Computed values

formula	space group	system	functional	result	observed
Cl2Hg	P-3m1	-	GW (G0W0@PBEsol)	calculated smallest direct gap 3.589 eV	Cl2Hg (Pnma): optical gap = 4.45 eV (300 K, optical absorption edge)
H5PCl2	Imm2	-	vdW-DF2	mean electron mass 0.48 m_e	-
In2Al3N3P2	R3m	on the lattice of Ga2Al3N3P2	DFT (PBEsol)	reflectance at 589 nm 19.19 %; refractive index at 589 nm 2.526; extinction coefficient at 589 nm 0.265; refractive index at 193 nm 2.021; extinction coefficient at 193 nm 2.151	-
Ge4Ir	P3_121	+2% uniaxial strain along [11-20], other dimensions held	HSE06 hybrid DFT	calculated band gap 0.00 eV	-
tetragonal AgGaS2	-	+1.6% biaxial strain in the (100) plane	DFT (PBEsol)	hole mass (harmonic mean over directions) 0.352 m_e; energy relative to the unstrained cell 2.073 meV/atom; mean in-plane stress, positive in tension 1.031 GPa	-
CrNi3Pt4	I4/mmm	-3.6% uniaxial strain along [001], other dimensions held	PET-OMat-S (machine-learned potential)	energy relative to the unstrained cell 15.86 meV/atom; uniaxial stress, positive in tension -10.52 GPa	-
As4Hg2SiSn	I-42m	-	PET-OMat-S (machine-learned potential)	energy of formation 0.04 eV/atom	-
Ag2NiSn4	C2/m	-	PET-OMat-S (machine-learned potential)	energy of formation -0.07 eV/atom	-
CoN2O8Sr2	C2/m	at 2 GPa	PBEsol+DMFT	largest lasting moment of a d shell in the paramagnet 2.825 μB; largest instantaneous moment of a d shell 2.862 μB	-
Cu2LuSi2Y	P-6m2	-	r2SCAN meta-GGA	density of states within about 0.4 eV of the Fermi level 0.339 states/eV per atom	-
S3Se3Y2Zr2	Pm	-	DFT (PBEsol)	bulk modulus 37 GPa	-
Br4Sb4Se3Te	P3m1	-	r²SCAN+D4	calculated smallest direct gap 1.101 eV	-